First-principles data

V$_3$B$_4$ (Immm, orthorhombic); MS-PBEl; mean atomic volume 8.5 Å3/atom [observed: volume = 8.62 Å³/atom (295 K, diffraction)]
R-Nb$_2$O$_5$ (C2/m, monoclinic), +3.6% shear strain between [010] and [001]; GGA-PBEsol; energy difference ΔE with respect to the unstrained lattice 2.885 meV atom⁻¹; shearing stress (τ) 1.846 GPa
YBS$_3$ (C2/m, monoclinic); r²SCAN; lowest optical-branch frequency at the BZ center (negative for an imaginary mode) 104.2 1/cm
Nb$_6$PdGa (Pm-3, cubic); HSE03; density of electronic states g(E) within roughly 0.2 eV on either side of the Fermi level 1.368 states/eV per atom
MgRuPb$_2$O$_6$ (C2/m, monoclinic); HSE; calculated bandgap 0.00 eV
CrSi$_2$ (P4/mmm, tetragonal); OFR2 (remark: not the ground state); density of electronic states g(E) within roughly 0.2 eV on either side of the Fermi level 0.349 states/eV per atom; mean magnitude of the group velocity on the Fermi surface 4.233 10⁵ m/s; near-E$_F$ spin polarization -46.20 %; maximum local spin moment 1.752 μ_B
Lu$_3$ScS$_4$F$_4$ (I4mm, tetragonal); r²SCAN; E$_f$ -3.18 eV atom⁻¹
ordered Hf$_{0.5}$Zr$_{0.5}$AuAl (Amm2, orthorhombic); r2SCAN+D3(BJ); calculated bandgap 0.00 eV